* triclinic ordered Zn0.8Cd0.2S0.6Te0.4 (P1, #1): Stillinger-Weber (force field) volume 24 Å^3/atom
* Ni4Ag (C2/m): EAM (force field) volume 12 Å^3/atom
* tetragonal Pt5Au (P4/mmm, #123), pressure: 15 GPa: TM volume 15 Å^3/atom
* tetragonal Sr2TaO4 (I4/mmm, #139), pressure: 2 GPa: MACE-MPA-0 (machine-learned potential) volume 15 Å^3/atom
* hcp Al (P63/mmc): mBEEF volume 16 Å^3/atom; vs measured: Al (Fm-3m): volume = 16.60 Å³/atom (diffraction)
* tetragonal Ru3Cu2Al5 (P4/mmm, #123): mBEEF volume 13 Å^3/atom
* rhombohedral CdHg6Se5Te2 (R3m, #160): DFT-r2SCAN volume 31 Å^3/atom
* tetragonal LuScTi4Co6 (I4/mmm, #139): MACE-MPA-0 (machine-learned potential) volume 14 Å^3/atom